Computed values

Formula; Space group; Case; experimental value; Theory; Remark; Result
SnGe10Si; Pm; +2.25% shear, axes [001] and [010]; -; r²SCAN; -; "average nearest-neighbor distance ⟨dNN⟩ 2.447 Å; shortest Sn–X distance (X in the first shell) 2.561 Å; largest Sn–ligand distance in the first coordination shell 2.618 Å"
Hf2ZrC3; I4/mmm; with the lattice vectors of Hf2TiC3; -; r²SCAN; -; "average nearest-neighbor distance ⟨dNN⟩ 2.259 Å; mean distance between the zirconium site and the 6 closest atoms 2.280 Å"
TaS2; -; two-dimensional crystal, +3% equibiaxial in-plane strain; -; GGA-PBEsol; -; "average nearest-neighbor distance ⟨dNN⟩ 2.479 Å; vertical distance between the top and bottom atoms 2.985 Å; shortest Ta–X distance (X in the first shell) 2.479 Å; largest Ta–ligand distance in the first coordination shell 2.479 Å"
VO2; I41/a; on the lattice of NbO2; -; GGA-PBE; -; "average nearest-neighbor distance ⟨dNN⟩ 1.811 Å; mean distance between the vanadium site and the 6 closest atoms 2.058 Å"
TiS2; -; two-dimensional crystal, with the lattice vectors of ZrS2; -; r²SCAN; -; "average nearest-neighbor distance ⟨dNN⟩ 2.491 Å; vertical distance between the top and bottom atoms 2.584 Å; mean distance between the titanium site and the 6 closest atoms 2.491 Å"
TaVC2; P4/mmm; on the lattice of TaVN2; -; GGA-PBEsol; -; "average nearest-neighbor distance ⟨dNN⟩ 2.121 Å; mean distance between the carbon site and the 6 closest atoms 2.127 Å"
SnPbSSe; -; two-dimensional crystal, +0.75% equibiaxial in-plane strain; -; LDA; -; "average nearest-neighbor distance ⟨dNN⟩ 2.660 Å; vertical distance between the top and bottom atoms 2.781 Å; shortest S–X distance (X in the first shell) 2.635 Å; largest S–ligand distance in the first coordination shell 2.732 Å"
PtNi3Ge4; Pmc21; +4.5% uniaxial strain along [100], other dimensions held; -; LDA; -; "average nearest-neighbor distance ⟨dNN⟩ 2.361 Å; shortest Ge–X distance (X in the first shell) 2.333 Å; largest Ge–ligand distance in the first coordination shell 3.029 Å"
FeCo5; Cm; +1.8% shear strain between [001] and [010]; -; GGA-PBEsol; -; "average nearest-neighbor distance ⟨dNN⟩ 2.424 Å; shortest Fe–X distance (X in the first shell) 2.438 Å; largest Fe–ligand distance in the first coordination shell 2.497 Å"
Hf2TiNbN4; Cmmm; under biaxial strain of +1% in the (001) plane, other dimensions fixed; -; GGA-PBEsol; -; "average nearest-neighbor distance ⟨dNN⟩ 2.193 Å; shortest N–X distance (X in the first shell) 2.169 Å; largest N–ligand distance in the first coordination shell 2.268 Å"
PtAl; P4/mmm; with the lattice vectors of PtFe; -; GGA-PBE; -; "average nearest-neighbor distance ⟨dNN⟩ 2.655 Å; mean distance between the aluminum site and the 10 closest atoms 2.673 Å"
Ba2AgSb; Fm-3m; under biaxial strain of +1% in the (110) plane, other dimensions fixed; -; GGA-PBE; -; "average nearest-neighbor distance ⟨dNN⟩ 3.627 Å; shortest Sb–X distance (X in the first shell) 3.629 Å; largest Sb–ligand distance in the first coordination shell 3.650 Å"
ordered InP0.5Sb0.5; R3m; under biaxial strain of +1.6% in the (11-20) plane, other dimensions fixed; -; GGA-PBEsol; -; "average nearest-neighbor distance ⟨dNN⟩ 2.645 Å; shortest P–X distance (X in the first shell) 2.573 Å; largest P–ligand distance in the first coordination shell 2.673 Å"
Li2CuW2O8; P-1; +3% [100] uniaxial strain, lateral dimensions fixed; -; GGA-PBE; -; "average nearest-neighbor distance ⟨dNN⟩ 1.892 Å; shortest Li–X distance (X in the first shell) 2.028 Å; largest Li–ligand distance in the first coordination shell 2.155 Å"
MoCoGe; P-62m; with the lattice vectors of TiCoGe; -; GGA-PBEsol; -; "average nearest-neighbor distance ⟨dNN⟩ 2.425 Å; mean distance between the molybdenum site and the 15 closest atoms 2.849 Å"
FeNiB2; Amm2; +1.5% [100] uniaxial strain, lateral dimensions fixed; -; GGA-PBE; -; "average nearest-neighbor distance ⟨dNN⟩ 1.973 Å; shortest Fe–X distance (X in the first shell) 2.121 Å; largest Fe–ligand distance in the first coordination shell 2.170 Å"
Cu2O; Pn-3m; +4.5% shear strain between [001] and [110]; -; GGA-PBEsol; -; "average nearest-neighbor distance ⟨dNN⟩ 1.830 Å; shortest Cu–X distance (X in the first shell) 1.828 Å; largest Cu–ligand distance in the first coordination shell 1.832 Å"
cubic BaTiO3; Pm-3m; under biaxial strain of +1.5% in the (001) plane, other dimensions fixed; -; GGA-PBEsol; -; "average nearest-neighbor distance ⟨dNN⟩ 2.172 Å; shortest Ti–X distance (X in the first shell) 1.991 Å; largest Ti–ligand distance in the first coordination shell 2.021 Å"
SnTe; Fm-3m; with the lattice vectors of GeTe; -; GGA-PBEsol; -; "average nearest-neighbor distance ⟨dNN⟩ 2.955 Å; mean distance between the tin site and the 6 closest atoms 2.955 Å"
PtGeSb2Te5; P3m1; under biaxial strain of +1.5% in the (0001) plane, other dimensions fixed; -; rev-vdW-DF2; -; "average nearest-neighbor distance ⟨dNN⟩ 2.927 Å; shortest Pt–X distance (X in the first shell) 2.790 Å; largest Pt–ligand distance in the first coordination shell 2.797 Å"
Hf6CN5; P-3m1; +1% [1-100] uniaxial strain, lateral dimensions fixed; -; r²SCAN; -; "average nearest-neighbor distance ⟨dNN⟩ 2.260 Å; shortest Hf–X distance (X in the first shell) 2.252 Å; largest Hf–ligand distance in the first coordination shell 2.330 Å"
YRh2; Fd-3m; -2.25% biaxial strain in the (001) plane, other dimensions held; -; GGA-PBEsol; -; "average nearest-neighbor distance ⟨dNN⟩ 2.724 Å; shortest Y–X distance (X in the first shell) 3.024 Å; largest Y–ligand distance in the first coordination shell 3.177 Å"
PtCo3GeS2; R-3m; with the lattice vectors of PtCo3SnS2; -; GGA-PBEsol; -; "average nearest-neighbor distance ⟨dNN⟩ 2.278 Å; mean distance between the germanium site and the 8 closest atoms 2.645 Å"
TiO2; P3_121; with the lattice vectors of GeO2; -; LDA; -; "average nearest-neighbor distance ⟨dNN⟩ 1.797 Å; mean distance between the titanium site and the 4 closest atoms 1.800 Å"
Pb2SbNbO6; Pmm2; with the lattice vectors of Pb2SbVO6; -; GGA-PBEsol; doubtful: a control may not isolate what it is meant to, or may not be quite as described; average nearest-neighbor distance ⟨dNN⟩ 2.039 Å
epsilon-Bi2O3; -; under biaxial strain of +1% in the (100) plane, other dimensions fixed; -; GGA-PBEsol; -; "average nearest-neighbor distance ⟨dNN⟩ 2.130 Å; shortest Bi–X distance (X in the first shell) 2.110 Å; largest Bi–ligand distance in the first coordination shell 2.554 Å"
ordered Si0.125Ge0.875; P-43m; under biaxial strain of +2% in the (110) plane, other dimensions fixed; -; GGA-PBEsol; -; "average nearest-neighbor distance ⟨dNN⟩ 2.462 Å; shortest Si–X distance (X in the first shell) 2.444 Å; largest Si–ligand distance in the first coordination shell 2.460 Å"
HfN; Fm-3m; with the lattice vectors of NbN; -; r²SCAN; -; "average nearest-neighbor distance ⟨dNN⟩ 2.205 Å; mean distance between the hafnium site and the 6 closest atoms 2.205 Å"
PtSi; Pnma; with the lattice vectors of NiSi; -; GGA-PBEsol; -; "average nearest-neighbor distance ⟨dNN⟩ 2.302 Å; mean distance between the platinum site and the 10 closest atoms 2.466 Å"
Yb3SnO; Pm-3m; -; a = 4.837 Å (diffraction); GGA-PBEsol; doubtful; "average nearest-neighbor distance ⟨dNN⟩ 2.522 Å; unit cell dimension a 4.658 Å; mean distance between the ytterbium site and the 2 closest atoms 2.329 Å"
ZrMoO5; Pm; under biaxial strain of +1% in the (010) plane, other dimensions fixed; -; GGA-PBE; -; "average nearest-neighbor distance ⟨dNN⟩ 1.894 Å; shortest Mo–X distance (X in the first shell) 1.776 Å; largest Mo–ligand distance in the first coordination shell 2.266 Å"
Nb7CrN8; P-3m1; with the lattice vectors of Mo7CrN8; -; GGA-PBEsol; -; "average nearest-neighbor distance ⟨dNN⟩ 2.115 Å; mean distance between the niobium site and the 6 closest atoms 2.151 Å"